Simulation summary

BiInMnZr3Hf3 in P3 (2/2 SL) was studied in MACE-MPA-0 (machine-learned potential), where its volume equals 21.8 Å³/atom. Within SevenNet-l3i5 (machine-learned potential), PdNiSc2 in P4/mmm (1/1 SL) is found to have a volume of 17.1 Å³/atom. Within PET-OMAD-S (machine-learned potential), ReAlSi in P4/nmm is found to have a volume of 13.5 Å³/atom. AlB2-type lutetium diboride was studied in PBEsol, where its volume equals 10.9 Å³/atom. When it is measured, the volume is 11.26 Å³/atom (diffraction). AlIrFeTi in F-43m was studied in PBEsol, where its volume equals 13.0 Å³/atom. Within r²SCAN, Pt4IrCoMn2 in P4/mmm (1/1 SL) (remark: doubtful: the cell isn't fully relaxed) is found to have a volume of 14.3 Å³/atom. HgAuAgLi2Hf in Pc (2/2 SL) was studied in PET-MAD-S 1.6 (machine-learned potential), where its volume equals 17.9 Å³/atom. FeMn in Pm-3m was studied in PET-OMat-S (machine-learned potential), where its volume equals 11.1 Å³/atom.